PET-MAD-S 1.6+D3(BJ) (machine-learned potential) gives CsF6Rb2Sc (I4/m) (-2.4% equibiaxial strain in (110)) an atomic volume of 19.5 Å^3/atom. PBE gives Co5Ru3Si8 (Cm) a D_calc of 6.842 g/cm³, an average nearest-neighbour interatomic distance of 2.336 Å, a lattice parameter a of 12.38 Å, a unit-cell parameter b of 5.839 Å, a c lattice constant of 5.523 Å and a lattice angle β of the conventional cell of 90.20 deg. r²SCAN gives anatase-type O2Zr an atomic volume of 14.4 Å^3/atom. Measurements on O2Zr (P21/c) find a volume of 11.88 Å³/atom (diffraction). PBEsol gives CdZnO2 (P3m1) (-0.5% biaxial strain in the (0001) plane) a strain-induced change in total energy of 0.366 meV/atom and a mean in-plane stress (negative in compression) of -0.683 GPa. PBEsol gives BNb2 (I4/mcm) a D_calc of 8.111 g/cm³, an average nearest-neighbour interatomic distance of 2.455 Å, a lattice parameter a of 5.745 Å, a c lattice constant of 4.878 Å and an average Nb-site bond length (15 nearest neighbors) of 2.844 Å. PBE+D3 gives AgCl2Li (R-3m) (uniaxial [0001] strain of +1%) a strain-induced change in total energy of 0.242 meV/atom and a uniaxial stress (+ tensile, − compressive) of 0.418 GPa. r²SCAN predicts that Mg4Pd (Ccce) has a D_calc of 3.106 g/cm³, an average nearest-neighbour interatomic distance of 2.631 Å, a lattice parameter a of 6.200 Å, a unit-cell parameter b of 11.36 Å, a c lattice constant of 6.185 Å and an average Mg-site bond length (2 nearest neighbors) of 2.676 Å. PW91 predicts that Au7Zn (P2/m) has an electronic DOS in a window of about ±0.2 eV centered on the Fermi energy of 0.284 states/eV per atom. PBEsol gives BiGaIn3P3 (Pmm2) a formation energy per atom of -0.11 eV per atom. LDA gives SSe3TeZn5 (Imm2) (remark: doubtful) an orientationally averaged effective hole mass (harmonic average) of 0.204 mₑ. PBE+U gives CdCr4O7 (C2/c) a lattice parameter a of 13.55 Å, a unit-cell parameter b of 9.932 Å, a c lattice constant of 5.299 Å and a lattice angle β of the conventional cell of 105.7 deg. PBE gives CoHf2Pd2Si4 (Imm2) a D_calc of 8.055 g/cm³, an average nearest-neighbour interatomic distance of 2.442 Å, a lattice parameter a of 3.841 Å, a unit-cell parameter b of 6.778 Å, a c lattice constant of 11.73 Å and a first-shell ⟨d⟩ at the Pd site of 2.675 Å. GW (G0W0@PBE) predicts that S4SnTi (P3m1) (+1% equibiaxial strain in (0001)) has a computed minimum direct band gap of 1.578 eV. PBEsol gives Ca2CdSb (Amm2) an atomic volume of 28.9 Å^3/atom. LAK predicts that cassiterite (O2Sn) (biaxially strained by +1.5% in the (001) plane, cell otherwise fixed) has a CBM effective mass of 0.20 mₑ. Experimentally, unstrained O2Sn (P42/mnm) has an electron mass of 0.3 m_e (density-of-states). PBE predicts that GaHPbSn (P3m1) (remark: doubtful) has an average nearest-neighbour interatomic distance of 2.195 Å.